Computed values

## InAl₂N₃ in P3̄m1, (101̄0) slab, 5.2 Å film
PBE+D3(BJ) results
workfunction: 3.83 eV

## Sr2RuNbO6 in I4/m, neutral O vacancy (6-fold site), 30-atom cell, from the pure elements
MS2 results
remark: doubtful: it includes the strain energy of another functional's geometry
defect formation enthalpy ΔHf: 5.14 eV

## VC, (001) film, about 8 Å thick, with Zr for the outermost V
DFT (PBE) results
DOS near EF (about ±0.2 eV): 0.482 states/eV per atom

## In₆SbAs₄P in Cm
MACE-MPA-0+D3(BJ) (machine-learned potential) results
volume per atom: 29.0 Å^3/atom

## δ′-NbN in P63/mmc, neutral N vacancy, 36-atom cell, N-rich
MACE-MPA-0 (machine-learned potential) results
defect formation enthalpy ΔHf: 1.86 eV

## face-centered cubic In, (111) slab, 10.7 Å film
DFT-LDA results
workfunction: 4.03 eV
measured: In (I4/mmm): work function 4.12 eV

## Sc3InAlN5 in I4mm
DFT (PBE) results
theoretical direct band gap: 0.378 eV

## ThN, film, in (001) orientation,, about 13 Å thick
DFT (PBEsol) results
DOS near EF (about ±0.2 eV): 0.411 states/eV per atom